At the r²SCAN level, Li8TiO6 (lithium titanium oxide) in P63cm shows a mean atomic volume of 9 Å³/atom.

At the evGW0 from r2SCAN level, InAl2N3 (indium aluminum nitride) in Cmc21 shows a minimum direct band gap (evGW0) of 4.06 eV.

According to r2SCAN+rVV10, the (001) surface of Si2BP in Cc (remark: may be polar) has a surface energy per unit area of 1.8 J/m².

At the AFQMC on the volume (against r2SCAN) level, antiperovskite Ca3SbN shows a volume correction ΔV/V from AFQMC of 0.2 %.

In experiments on LaTiO3 (Pm-3m), the volume is 12.05 Å³/atom (diffraction). According to r²SCAN, cubic LaTiO3 in Pm-3m has a mean atomic volume of 12 Å³/atom.

At the r²SCAN level, the (01-15) surface of La-Mg-Ni compound LaMg2Ni9 in R-3m shows a work function φ of 3.7 eV.

At the r²SCAN level, Mo2Ni3Ge (molybdenum nickel germanide) in P63/mmc (NM calculation) shows a shear modulus μ of 126 GPa and an E of 325 GPa.

According to r2SCAN+rVV10, the (30-31) surface of LiMnO4·3H2O in P63mc (no spin) has a surface energy per unit area of 0.3 J/m².

At the r2SCAN+U level, AuCrO4 (gold chromium oxide) in P-1 shows a shear modulus μ of 59 GPa and an E of 152 GPa.

According to r²SCAN, the (11-20) surface of δ-Al3Ni2 in P-3m1 (NM calculation) has a work function φ of 4.8 eV.

According to HSE06, Cs4SiS4 in P42/nmc has a calculated Eg^dir of 3.72 eV.

According to r²SCAN, the V-Co-Ni compound VCo2Ni in R-3m has a heat of formation of -0.1 eV atom⁻¹.

According to r2SCAN+DMFT at 600 K, MgTi4N5 (magnesium titanium nitride) in Immm has a magnetic-ion contribution to the states at the poorer edge of the DMFT gap (0 if there is no gap or a wide band sets it) of 0.00 %.

As measured, MnB (Pnma) has a density of 6.2 g/cm³ (288 K). At the r²SCAN level, MnB in Cmcm shows a density ρ of 6.54 g/cc, a ΔE vs. competing phases of 11 meV atom⁻¹, an E_coh of 5.17 eV atom⁻¹ and an electronic DOS g(EF) of 0.31 per eV per atom.

According to DD-RSH-CAM with spin-orbit coupling, Al3AgAs2Te2 in P-4m2 has a calculated excess of the smallest direct bandgap over the fundamental bandgap at the DD-RSH-CAM level of 0.02 eV.

According to r²SCAN, Sn2Cd2As3N in C2 has a shear modulus μ of 27.9 GPa and an E of 73 GPa.